Simulation summary

MgSiSb2 in I-42d, (102) surface
functional: the study of adsorption in HSE06 (starting from r2SCAN's structures)
HSE06-calculated sulfur adsorption energy ΔE_S: -0.55 eV

Cd4PoTe3 in I-42m
functional: HSE06 hybrid DFT
calculated direct gap Eg^dir: 1.20 eV

SrHf20Se12 in R-3m, rhombohedral
functional: r2SCAN meta-GGA
volumetric mass density: 11.00 g/cm³
E_hull (compound itself excluded from the hull): 61 meV per atom
atomization energy per atom: 5.84 eV/atom
electronic DOS g(EF): 0.31 per eV per atom

CdSn2O2(PO4)2 in P2_1/c, monoclinic
functional: r2SCAN+rVV10
volumetric mass density: 5.07 g/cm³
E_hull (compound itself excluded from the hull): 51 meV per atom
atomization energy per atom: 4.99 eV/atom

MgZn2Be3Te6 in Pna21
functional: r2SCAN+rVV10
heat of formation: -0.6 eV/atom

Sr3AlO4F in I4/mcm
functional: r2SCAN+rVV10 for the defects, against the other code's G0W0 band edges
p-type limit of EF − EV(G0W0): 1.26 eV
n-type dopability limit EC − EF (EC from one-shot GW): 2.02 eV

Ti4Ni3Pd9 in P6_3/mmc, hexagonal
functional: r2SCAN meta-GGA
compression modulus: 200 GPa

ZrPdAu2 in Pmmn, (001) surface
functional: r2SCAN meta-GGA
surface energy γ: 1.4 J m-2

Na5Cu3Ti4O12 in C2/m
functional: r2SCAN meta-GGA
volumetric mass density: 4.20 g/cm³
atomization energy per atom: 5.30 eV/atom

YSiTe3 in P-31m, trigonal
functional: HSE06+D3
magnetic moment per atom: 0.0 μB per atom

Ag4ScSn3Te8 in R-3m, rhombohedral, (10-116)-oriented surface
functional: the study of adsorption in BEEF-vdW (on RPBE's structures)
BEEF-vdW ensemble uncertainty in the H adsorption energy: 0.09 eV
standard deviation σ_BEEF of the binding energy of adsorbed CO: 0.16 eV
BEEF-vdW ensemble uncertainty in the adsorption energy difference between H and CO: 0.10 eV

Cu3O4 in C2/m, monoclinic
functional: r2SCAN+U+rVV10
remark: the magnetic order is undecided
magnetic moment per atom: 0.1 μB per atom

Cu2In2O5 in Pna21
functional: r2SCAN+U+rVV10
volume: 12 Å³/atom
observed: volume 11.85 Å³/atom (diffraction)

ordered Mg0.25Zn0.75Te in I-42m, tetragonal, (102)-oriented surface
functional: r2SCAN meta-GGA
surface energy γ: 0.3 J m-2

BaMgPF in P4/nmm, tetragonal
functional: r2SCAN meta-GGA
magnetic moment per atom: 0.0 μB per atom

BeSi4O9 in Ccc2, orthorhombic
functional: derived from a search for surface states (r2SCAN)
surface-to-bulk band gap ratio (semilocal DFT): 99 %